Within HSE06, Hg on the Cu site (Hg<sub>Cu</sub>) in Cu<sub>2</sub>AlGaO<sub>4</sub> in P-3m1, trigonal (1 in every 8 substituted) (remark: doubtful) is found to have a theoretical largest energy gap near the Fermi level of 0.947 eV. As measured, undoped CuAl0.5Ga0.5O2 (alloy, R-3m) has a band gap of 2.84 eV (optical absorption).

Within HSE06, Cl on the Se site (Cl<sub>Se</sub>) in antifluorite lithium selenide in Fm-3m, cubic (1 in every 16 substituted) is found to have a theoretical largest energy gap near the Fermi level of 3.589 eV and a theoretical energy gap between occupied and unoccupied states of 0.000 eV.

HfSiC<sub>2</sub> in R3m, rhombohedral (biaxially strained by +2.25% in the ordered crystal's own (0001) plane) was studied in PBE, where its theoretical largest energy gap near the Fermi level equals 1.331 eV and its theoretical energy gap between occupied and unoccupied states equals 1.331 eV.

Within PBEsol, InAlO<sub>3</sub> in R3c, rhombohedral is found to have a theoretical largest energy gap near the Fermi level of 2.252 eV and a theoretical energy gap between occupied and unoccupied states of 2.252 eV.

Within optB88-vdW, I substituting for Te in Zn2SeTe in P-4m2 (1 in 8) is found to have a theoretical largest energy gap near the Fermi level of 0.649 eV and a theoretical energy gap between occupied and unoccupied states of 0.000 eV. When undoped ZnSe0.5Te0.5 (alloy, F-43m) is measured, the band gap is 2.12 eV.

In<sub>2</sub>AlP<sub>2</sub>As in P3m1, trigonal was studied in LAK, where its theoretical largest energy gap near the Fermi level equals 1.588 eV and its theoretical energy gap between occupied and unoccupied states equals 1.588 eV.

Within PBE, a neutral vacancy on the Ge sublattice (V<sub>Ge</sub>) in Si<sub>7</sub>Ge in Cm, monoclinic (supercell of 32 atoms) is found to have a theoretical largest energy gap near the Fermi level of 0.609 eV and a theoretical energy gap between occupied and unoccupied states of 0.609 eV.

Within HSE06, a neutral vacancy on the O sublattice (V<sub>O</sub>) (next to 1 Ti and 2 Zr) in zirconium titanate in P2/c, monoclinic (supercell of 36 atoms) is found to have a theoretical largest energy gap near the Fermi level of 3.422 eV and a theoretical energy gap between occupied and unoccupied states of 0.856 eV. In experiments on undoped ZrTiO4 (alloy, Pbcn), the band gap is 3.65 eV (diffuse reflectance at room temperature).